## K2Na2OBr2 (I4/mmm)
MACE-MPA-0 (machine-learned potential) results
V/N: 28.7 Å3/atom

## magnesium metagermanate (P21/m)
HSE06+D3 results
theoretical band gap: 5.20 eV
observed: MgGeO3 (Pbca): optical gap 5.68 eV (polycrystal, 295 K, diffuse reflectance)

## LaCoAl6 (P4/mmm)
r2SCAN results
a-axis length: 4.208 Å
lattice constant c: 8.363 Å

## Sr3Ga3Ge2TaO14 (P321), neutral Sr vacancy, 46-atom cell, from the pure elements
WC results
remark: doubtful: it includes the strain energy of another functional's geometry
E_form: 11.03 eV

## titanium(III) oxychloride (Pmmn), 2D sheet, 1 layer
rev-vdW-DF2 results
energy of cleavage: 0.23 J m⁻²

## Ti3PtSi4 (Pm), neutral Pt vacancy, 32-atom cell
HSE06 results
electronic density of states near the Fermi level (within about 0.4 eV): 0.408 states/eV per atom

## La3AuGa3Ge2 (P-62m)
HSE06 results
theoretical band gap: 0.00 eV

## Ti2Ni2CuAl5(100) (P4/mbm), 13.0 Å film
MACE-MPA-0 (machine-learned potential) results
surface energy σ: 1.81 J m⁻²

## Ba2Ag4Ga3Al (C222)
AM05 results
electronic density of states near the Fermi level (within about 0.4 eV): 0.589 states/eV per atom

## Y8CSe3S4 (R-3m)
rev-vdW-DF2 results
electronic density of states near the Fermi level (within about 0.4 eV): 0.345 states/eV per atom

## ordered In0.5Ga0.125Al0.375P (Cm)
r2SCAN results
a-axis length: 13.92 Å
b lattice parameter: 8.044 Å
lattice constant c: 6.963 Å

## MgVN2 (R-3m)
r²SCAN+D3(BJ)-ATM results
electronic density of states near the Fermi level (within about 0.2 eV): 0.217 states/eV per atom
mean Fermi velocity ⟨vF⟩: 2.111 10⁵ m/s
spin polarization ratio near the Fermi energy: 70.97 %
largest local magnetic moment (spin contribution): 0.894 μ_B

## MgSc2O (R3m), (11-20) surface, 8.0 Å film
r2SCAN results
average nearest-neighbor distance: 2.371 Å
distance between the top and bottom atomic planes of the slab: 6.530 Å
closest atom–atom distance: 2.016 Å

## Cu4In2SnSb (Pm)
GAM results
ΔHf: 0.06 eV/atom

## Pd2NiGe4 (R-3m)
HSE12s results
theoretical band gap: 0.00 eV

## PtTe (R-3m), substitutional Zn impurity at the Pt site, 1 in 14
rVV10 results
electronic density of states near the Fermi level (within about 0.4 eV): 0.509 states/eV per atom

## BaIrCu (C2/m)
PET-OMat-S (machine-learned potential) results
G_VRH: 21.62 GPa
E_VRH: 57.57 GPa
polycrystalline Poisson's ratio ν (Hill average): 0.331
longitudinal wave speed cL in a polycrystal: 3.150 km s⁻¹
polycrystalline transverse sound velocity: 1.583 km s⁻¹
Debye temperature from elastic constants: 180.2 K

## La2RuSi (R3m), neutral Ru self-interstitial, 28-atom cell, from the pure elements
r2SCAN results
E_form: -0.11 eV

## PdAuIn(11-20) (R-3m), 4.4 Å film
PBEsol results
electronic density of states near the Fermi level (within about 0.2 eV): 0.545 states/eV per atom

## WMo2O8 (P-3m1), 2D sheet, 1 layer
rev-vdW-DF2 results
energy of cleavage: 0.44 J m⁻²

## BaRh3Ge2 (Imma), neutral Ge vacancy, 36-atom cell
PBEsol results
average outward breathing displacement of the defect's nearest neighbours: -0.091 Å
largest host-atom relaxation distance: 0.366 Å

## wurtzite-derived Zn2PN3, substitutional Ni impurity at the P site, 12.5% Ni
LDA results
net spin magnetisation per cell: 1 μ_B
largest local magnetic moment (spin contribution): 0.481 μ_B

## ordered Sc0.1Ga0.1Al0.8N (C2/m)
HSE06+BSE results
binding energy E_bind of the lowest momentum-direct exciton: 0.361 eV
energy of the first bright exciton: 4.432 eV
n at 589 nm including e–h interaction: 2.300

## Hf5Zr2N7 (I4/mmm), substitutional Pb impurity at the Hf site (site 1 of 3), 20% Pb
r²SCAN+SOC results
electronic density of states near the Fermi level (within about 0.4 eV): 0.239 states/eV per atom

## CoPt2Ni4 (C2/m), (110) surface, 10.0 Å film
HISS results
electronic density of states near the Fermi level (within about 0.2 eV): 0.201 states/eV per atom
spin polarization ratio near the Fermi energy: -11.48 %
largest local magnetic moment (spin contribution): 2.490 μ_B

## SrZnIn2Sn (I4mm)
PBEsol results
electronic density of states near the Fermi level (within about 0.2 eV): 0.252 states/eV per atom

## monoclinic lanthanum niobate, substitutional As impurity at the Nb site, 1 in 4
r²SCAN+rVV10 results
substitutional energy: 4.99 eV

## RhPt2Al3(110) (P4/mmm), 6.2 Å film
r2SCAN results
average nearest-neighbor distance: 2.594 Å
distance between the top and bottom atomic planes of the slab: 4.270 Å
closest atom–atom distance: 2.526 Å

## zirconium trisulfide (P21/m), substitutional Ni impurity at the Zr site, 1 in 8
rVV10 results
theoretical largest energy gap near the Fermi level: 0.655 eV
theoretical highest occupied to lowest unoccupied eigenvalue gap: 0.365 eV
observed: undoped ZrS3 (ZrSe3 type, P21/m): optical gap 2.08 eV (single crystal, indirect exciton gap, E perpendicular to b, optical absorption)

## Y2Ni2Te (P-6m2)
r²SCAN+rVV10 results
ΔHf: -0.86 eV/atom

## C14 CeOs2 (P63/mmc)
r2SCAN results
ΔHf: -0.24 eV/atom

## InSbTe2(11-20) (R3m), 6.4 Å film
PBEsol results
CBM depth below vacuum: 4.23 eV